Calculated properties

crystal & space group & case & theory & remark & ionization potential [eV] & measured \\
\hline
Janus SnSSe & - & 2D sheet, 1 layer thick & PBE+D3(BJ) & doubtful & 5.99 & - \\
zincblende aluminium arsenide & F-43m, #216 & (1 1 0) slab, 16.2 Å thick film & r2SCAN & - & 5.62 & AlAs (F-43m): ionisation energy 6 eV \\
elemental silicon-I & - & (1 1 1) slab, 15.7 Å thick hydrogen-passivated film & PBE & - & 4.79 & - \\
Al1 Ga1 O3 & - & (0001) thin film, ~9 Å thick, outermost Ga replaced by Sc & PBE & - & 3.72 & - \\
θ-Al2O3 & C2/m & (001) surface, 11.0 Å film & PBE & - & 6.55 & - \\
monoclinic germanium monophosphide & - & 2D sheet, 1 layer thick & r²SCAN+D3(BJ) & - & 5.91 & - \\
Bi1 Cl4 Li1 & C2/m, #12 & 2D sheet, 2-layer slab & r²SCAN+D3(BJ) & - & 7.75 & - \\
zircon (ZrSiO4) & - & (1 1 0) slab, 9.4 Å thick film & WC & - & 7.79 & - \\
Cs2PtBr6 & - & (110) film, about 8 Å thick (on the ordered crystal's own axes), with Cl for the outermost Br & HSE06@PBE & - & 7.27 & - \\
Ca1 Cd2 P2 & P-3m1, #164 & (11-20) slab, 8.5 Å thick film & LAK & - & 4.62 & - \\
S4 Sn1 Zr1 & - & (110) thin film, ~8 Å slab cut parallel to {100} of the cubic parent structure, with Se occupying the outermost S sites & r2SCAN & - & 6.27 & - \\
lanthanum yttriate & P-3m1, #164 & (11-20) slab, 7.5 Å thick film & PBE & - & 3.84 & - \\
Al5 As4 P1 & I-4, #82 & (1 0 0) slab, 17.8 Å thick film & HSE06@PBE & - & 4.98 & - \\
Mg2 S3 Se1 Zn2 & P3m1, #156 & (11-20) slab, 9.8 Å thick film & WC & - & 5.92 & - \\
GeO2 & - & (101) film, about 7 Å thick, with S for the outermost O & LDA & - & 6.28 & - \\
Cd1 Mg1 S2 & P3m1, #156 & (11-20) slab, 8.1 Å thick film & r²SCAN+D4 & - & 6.60 & - \\
rocksalt stannous selenide & Fm-3m, #225 & (0 0 1) slab, 9.0 Å thick film & r2SCAN & - & 4.17 & SnSe (orthorhombic (GeS-type, Pnma)): ionisation energy 4.92 eV ((100) face, XPS secondary cut-off) \\
Li2GeO3 & Cmc21 & (100) surface, 4.8 Å film & PBE+D3 & - & 6.19 & - \\
bulk Janus 3R-MoSSe & - & 2D sheet, 2-layer slab & SCAN & doubtful & 4.64 & - \\
Ge1 Si1 & Pnma, #62 & (0 0 1) slab, 3.4 Å thick hydrogen-passivated film & HSEsol & - & 5.30 & - \\
Al2PAs & R3m & (11-20) surface, 5.9 Å film & PBE0@PBE & - & 6.24 & - \\
As2 Cd4 S1 & P3m1, #156 & (11-20) slab, 4.4 Å thick film & PBEsol & - & 5.31 & - \\
Cd2 Mg2 Se3 Te1 & P3m1, #156 & (11-20) slab, 11.0 Å thick film & PBE & - & 5.76 & - \\
Ga3 S2 Se1 & C2/m, #12 & 2D sheet, 2-layer slab & PBE+D3(BJ) & - & 5.76 & - \\
Mg1 Se1 Sr1 Te1 & R3m, #160 & (11-20) slab, 4.3 Å thick film & AM05 & - & 4.58 & - \\
CoNiB2 & Amm2 & (110) surface, 4.1 Å film & PBE & - & 5.31 & - \\
Al3P2As & P3m1 & (11-20) surface, 7.8 Å film & PBE & - & 5.60 & - \\
lutetium orthoniobate & P2_1, #4 & (0 0 1) slab, 5.3 Å thick film & LAK & - & 4.15 & - \\
orthorhombic calcium dichloride & Pnnm, #58 & (0 1 0) slab, 13.0 Å thick film & r2SCAN & - & 8.14 & - \\
C2 Si1 Ti1 & R3m, #160 & (11-20) slab, 4.8 Å thick film & PBE & - & 3.85 & - \\
Al2 In1 O6 Sc1 & P2_1/c, #14 & (0 0 1) slab, 10.3 Å thick film & PBEsol0 & - & 8.56 & - \\
PbMgSSe & R3m & (11-20) surface, 4.0 Å film & PBEsol & - & 5.33 & - \\